We ran HSE06+D3 on HfSe$_3$ (hafnium triselenide) in P2$_1$/m (+2% uniaxial strain along [100]) and found that its maximum distance from Se to its first-shell neighbors is 2.898 Å and its mean lateral strain ε$_{lat}$ is -0.230 %.

When CrZn12 in Im-3 is calculated with mBEEF (remark: not the ground state), the magnetization M is 0.28 μB per atom.

We ran GGA-PBEsol on CrIn in P4/nmm (remark: not the ground state; doubtful) and found that its formation energy from the elements is 0.31 eV/atom.

When C$_2$H$_7$N$_3$O$_2$ in P$\bar{1}$ (at 4 GPa) is calculated with r²SCAN+D3(BJ), the m$_e$* is 2.81 m_0.

We ran r²SCAN+D3(BJ) on HP1-SiS2 in P21/c and found that its hole conductivity effective mass (directional harmonic mean) is 1.501 m_0.

We ran HLE17 on K$_2$BaTa$_2$O$_7$ in I4/mmm (on the lattice of K2SrTa2O7) and found that its calculated minimum direct energy gap is 2.550 eV.

We ran GGA-PBEsol on NaBrF$_2$ in R$\bar{3}$m (at 5 GPa) and found that its m$_e$* is 0.76 m_0.

When B$_2$Al$_4$As$_5$P in P3m1 is calculated with r²SCAN, the m$_e$* is 0.13 m_0.

When MgHf$_5$ in P$\bar{6}$2m is calculated with r²SCAN, the calculated band-gap energy is 0.00 eV.

When MnFe3 in Fm-3m is calculated with HSE, the calculated band-gap energy is 0.00 eV.

We ran HSE on La$_2$PdAuAg$_4$ in P1 (P1 order with 67% unlike pairs) and found that its density of states N(E) averaged over approximately E$_F$ ± 0.4 eV is 0.311 states/eV per atom.

We ran HSE on rock-salt cadmium sulfide in Fm$\bar{3}$m (-1.5% biaxial strain in the (110) plane) and found that its cell volume per atom is 20.0 Å³ per atom. Experiment gives unstrained CdS (F-43m) a volume of 24.81 Å³/atom (diffraction).

We ran GGA-PBEsol on CoPt$_6$Pd$_5$ in Cmmm (on the lattice of CoPt6Ni5) and found that its calculated band-gap energy is 0.00 eV.

When Zr$_4$PtIn$_3$ in P4/mmm is calculated with HSE, the formation energy from the elements is -0.57 eV/atom.

When Ba3Ag3Cd2InGe6 in F222 is calculated with PET-MAD-S 1.6 (machine-learned potential), the cell volume per atom is 23.9 Å³ per atom.

We ran MACE-MPA-0 (machine-learned potential) on Ti2TaMn3 in P4/mmm and found that its B$_0$ is 200 GPa.

We ran HSE on Li$_2$BaPH in Cmcm (remark: doubtful: it includes the strain energy of another functional's geometry) and found that its formation energy from the elements is -0.84 eV/atom.

We ran MACE-MPA-0 (machine-learned potential) on Fe2Te3 in R-3 and found that its Hill shear modulus is 31.32 GPa, its polycrystalline Young's modulus (Hill) is 73.15 GPa, its elastic stiffness c11 is 83.26 GPa, its elastic stiffness c12 is 18.31 GPa, its elastic stiffness c13 is 15.93 GPa and its elastic stiffness c33 is 65.67 GPa.

When Ru$_2$Cu$_7$Al$_3$ in I$\bar{4}$m2 (+1% biaxial strain in the (001) plane) is calculated with r²SCAN, the (001) out-of-plane strain is -1.688 %.

When ordered Ti$_{1.5}$Zr$_{0.5}$BiP in P$\bar{6}$m2 is calculated with GGA-PBEsol, the calculated band-gap energy is 0.00 eV.

We ran GGA-PBEsol on ordered FePd$_6$Zn$_{0.5}$Hg$_{0.5}$ in I4/mmm (spins alternating (101) planes) and found that its magnetization M is 0.00 μB per atom.

When MnIr2Sn in Fm-3m is calculated with PBEsol+SOC, the calculated band-gap energy is 0.00 eV.

When C$_{10}$Br$_8$ in P2$_1$/c is calculated with HSE06+D3(BJ), the m$_e$* is 1.63 m_0.

When Sr$_3$Sc$_3$Ge$_2$NbO$_{14}$ in P321 is calculated with GGA-PBEsol, the formation energy from the elements is -2.94 eV/atom.

We ran PBEsol+DMFT on NiAs-type niobium monosulfide (+3% uniaxial strain along [1-100]) and found that its maximum long-time d-shell magnetic moment in the paramagnetic phase is 0.139 Bohr magnetons, its largest unscreened (instantaneous) d-shell local moment is 1.697 Bohr magnetons and its quasiparticle mass enhancement is 1.130.

When MnFe$_2$CoNi in Fmm2 (+2% uniaxial strain along [010], other dimensions held) is calculated with HSE12s, the calculated band-gap energy is 0.00 eV.

We ran HSE on InGa$_5$AsSb$_5$ in P3m1 (+1.2% uniaxial strain along [0001]) and found that its calculated band-gap energy is 0.52 eV.

We ran GGA-PBEsol on BaMgAg$_2$Al in I$\bar{4}$m2 and found that its density of states N(E) averaged over approximately E$_F$ ± 0.2 eV is 0.566 states/eV per atom, its Hill shear modulus is 14.62 GPa, its polycrystalline Young's modulus (Hill) is 39.90 GPa, its elastic stiffness c11 is 63.22 GPa, its elastic stiffness c12 is 41.86 GPa and its elastic stiffness c13 is 42.67 GPa.

When RuAl$_2$ in Fm$\bar{3}$m (on the lattice of PtAl2) is calculated with SCAN+rVV10, the density of states N(E) averaged over approximately E$_F$ ± 0.2 eV is 0.397 states/eV per atom and the average electron speed at the Fermi level is 7.891 10⁵ m/s.

We ran r²SCAN+D3(BJ) on MoF$_6$ (molybdenum hexafluoride) in Pnma (-0.75% uniaxial strain along [001]) (remark: doubtful: the pseudopotential, basis or grid may have caused an error) and found that its cell volume per atom is 13.4 Å³ per atom. In the lab, unstrained MoF6 (Pnma) shows a volume of 14.16 Å³/atom (diffraction).

We ran MACE-MPA-0 (machine-learned potential) on BaNiCu$_2$ in R3m and found that its formation energy from the elements is -0.03 eV/atom.

When BaZnHgGa2 in Imm2 is calculated with r²SCAN+SOC, the density of states N(E) averaged over approximately E$_F$ ± 0.2 eV is 0.395 states/eV per atom.